Calculations on L12 Ir3Zr in Pm-3m with r2SCAN+rVV10 yield an average DOS within approximately ±0.2 eV of the Fermi level of 0.650 states/eV per atom and an avg. Fermi velocity vF of 5.279 10⁵ m/s.
Calculations on AuGeLi2 in F-43m with r²SCAN yield an average DOS within approximately ±0.2 eV of the Fermi level of 0.251 states/eV per atom and an avg. Fermi velocity vF of 9.978 10⁵ m/s.
With PBEsol, we obtain for NbW2 in I4/mmm an average DOS within approximately ±0.2 eV of the Fermi level of 0.383 states/eV per atom, an avg. Fermi velocity vF of 8.584 10⁵ m/s, a ħω_p (directional average) of 7.137 eV, an ab-plane unscreened plasma frequency of 7.356 eV, an unscreened plasma frequency along c of 6.677 eV and a product of resistivity and electron mean free path, averaged over directions of 9.226 10⁻¹⁶ Ω m².
As measured, unstrained Pt (Fm-3m) has a plasma energy of 5.15 eV (Drude fit by eye to infrared optical constants). As measured, unstrained Pt (fcc, Fm-3m) has a plasma energy of 5.15 eV (optical). Calculations on Pt in Fm-3m (+1.2% biaxial strain in the (001) plane) with r²SCAN yield an average DOS within approximately ±0.2 eV of the Fermi level of 1.742 states/eV per atom, an avg. Fermi velocity vF of 4.334 10⁵ m/s, a ħω_p (directional average) of 8.822 eV, an ab-plane unscreened plasma frequency of 8.811 eV, an unscreened plasma frequency along c of 8.843 eV and a product of resistivity and electron mean free path, averaged over directions of 3.665 10⁻¹⁶ Ω m².
With WC, we obtain for Al3Cu2 in P-3m1 an average DOS within approximately ±0.2 eV of the Fermi level of 0.247 states/eV per atom.
In experiments on LaH2 (Fm-3m), the plasma energy is 3.88 eV (film, ellipsometry). With r²SCAN, we obtain for fluorite-type LaH2 in Fm-3m (+2% biaxial strain in the (001) plane) an average DOS within approximately ±0.2 eV of the Fermi level of 0.310 states/eV per atom, an avg. Fermi velocity vF of 5.256 10⁵ m/s, a ħω_p (directional average) of 3.921 eV, an ab-plane unscreened plasma frequency of 3.850 eV, an unscreened plasma frequency along c of 4.059 eV and a product of resistivity and electron mean free path, averaged over directions of 17.54 10⁻¹⁶ Ω m².
With PBE, we obtain for CdO in Fm-3m (remark: doubtful) an average DOS within approximately ±0.2 eV of the Fermi level of 0.039 states/eV per atom.
In experiments on unstrained V (Im-3m), the plasma energy is 4.92 eV (from infrared Drude fit, optical), the plasma energy is 5.16 eV (Drude fit by eye to infrared optical constants) and the plasma energy is 5.2 eV. Calculations on V in Im-3m (+1% uniaxial strain along [001]) with r²SCAN yield an average DOS within approximately ±0.2 eV of the Fermi level of 1.666 states/eV per atom, an avg. Fermi velocity vF of 4.120 10⁵ m/s, a ħω_p (directional average) of 8.188 eV, an ab-plane unscreened plasma frequency of 8.218 eV, an unscreened plasma frequency along c of 8.128 eV and a product of resistivity and electron mean free path, averaged over directions of 3.519 10⁻¹⁶ Ω m².
With LAK, we obtain for CaPd5 in P6/mmm an average DOS within approximately ±0.2 eV of the Fermi level of 0.830 states/eV per atom.
With r²SCAN, we obtain for L12 ScAl3 in Pm-3m (+2.4% biaxial strain in the (111) plane) an average DOS within approximately ±0.2 eV of the Fermi level of 0.324 states/eV per atom, an avg. Fermi velocity vF of 7.270 10⁵ m/s, a ħω_p (directional average) of 5.800 eV, an ab-plane unscreened plasma frequency of 5.791 eV, an unscreened plasma frequency along c of 5.818 eV and a product of resistivity and electron mean free path, averaged over directions of 13.10 10⁻¹⁶ Ω m².
Calculations on AlCu3 in Pm-3n with PBE yield an average DOS within approximately ±0.2 eV of the Fermi level of 0.266 states/eV per atom.
Calculations on IrPt in P-6m2 with r²SCAN yield an average DOS within approximately ±0.2 eV of the Fermi level of 1.658 states/eV per atom, an avg. Fermi velocity vF of 3.422 10⁵ m/s, a ħω_p (directional average) of 7.205 eV, an ab-plane unscreened plasma frequency of 7.224 eV, an unscreened plasma frequency along c of 7.166 eV and a product of resistivity and electron mean free path, averaged over directions of 4.660 10⁻¹⁶ Ω m².
With WC, we obtain for breithauptite (NiSb) an average DOS within approximately ±0.2 eV of the Fermi level of 0.514 states/eV per atom.
Calculations on rock-salt SbSn with PBEsol yield an average DOS within approximately ±0.2 eV of the Fermi level of 0.440 states/eV per atom, an avg. Fermi velocity vF of 13.62 10⁵ m/s, a GH of 28.77 GPa, an E_VRH of 74.37 GPa, a C11 of 143.0 GPa and a C12 of 18.03 GPa.
Calculations on CLa2 in R-3m with PBE yield an average DOS within approximately ±0.2 eV of the Fermi level of 0.743 states/eV per atom and an avg. Fermi velocity vF of 3.790 10⁵ m/s.
With PBEsol, we obtain for TiW3 in Cmmm an average DOS within approximately ±0.2 eV of the Fermi level of 0.765 states/eV per atom, an avg. Fermi velocity vF of 4.740 10⁵ m/s, a ħω_p (directional average) of 6.564 eV and a product of resistivity and electron mean free path, averaged over directions of 7.506 10⁻¹⁶ Ω m².